CrSnTe3 (chromium tin telluride) (space group P2_1/m)
functional: r²SCAN+rVV10
atomic volume: 29 Å³ per atom

Rb6Au3BrCl2 (space group C2/m)
functional: r²SCAN+rVV10
V_zz at the Br nucleus: 0.71 ×10²¹ V/m²
EFG asymmetry parameter η at the Br site: 0.02
Br quadrupolar coupling magnitude: 5.30 MHz
highest Br NQR frequency: 2.65 MHz
V_zz at the Cl nucleus: 0.178 ×10²¹ V/m²
EFG asymmetry parameter η at the Cl site: 0.31

La8As4PSe3 (space group R-3m)
functional: r²SCAN+rVV10
interband imaginary permittivity ε″ at 3 eV: 6.0
interband imaginary permittivity ε″ at 5 eV: 7.7

KEu(SeO4)2 (space group P-1)
functional: r²SCAN shifted to the HSE06 gap
n (λ = 589 nm, E at 44° to b): 1.74
n (λ = 589 nm, E at 47° to b): 1.76
principal refractive index at 589 nm (axis inclined 36° to c): 1.80

intermetallic CaMg3Zn3 (space group P2_1/m)
functional: r²SCAN
atomic volume: 21 Å³ per atom

FrAuPo2 (space group P4/mbm)
functional: r²SCAN+rVV10
average electron effective mass: 0.51 m_e

C8H12S2 (space group Cmce)
functional: r²SCAN+rVV10
density of states effective mass for electrons: 1.3 m_e
effective density of states in the conduction band at 300 K: 3.8e+19 per cm³
energy offset of the second conduction band from the first: 0.23 eV
m_h: 1.4 m_e
effective hole mass for density of states calculations: 1.4 m_e
hole effective density of states (Nv) at 300 K: 4e+19 per cm³

NiPt (space group P1)
functional: r²SCAN
magnetisation μ_0M: 0.54 T
DOS spin polarization at E_F: -62 %
measured: Ni0.5Pt0.5 (alloy, Fm-3m): saturation moment per atom 0.22 μB (average moment per atom)

AuBe5-type ZrCu5
functional: r²SCAN
density of states at the Fermi energy: 0.63 per eV per atom

CaSn(PO4)2 (space group P-3)
functional: r²SCAN
m_e* in the ab plane: 0.65 m_e
electron mass parallel to the c-axis: 0.58 m_e

CoInTiS3 (space group P21/m)
functional: r²SCAN
highest spin moment in any atom-centred sphere: 1.73 μB

SrMnPu2N4 (strontium manganese plutonium nitride) (space group Cmcm)
functional: r²SCAN
average partial charge on strontium by Bader partitioning: 1.48 e
average partial charge on manganese by Bader partitioning: 1.19 e
average partial charge on plutonium by Bader partitioning: 1.95 e
average partial charge on nitrogen by Bader partitioning: -1.64 e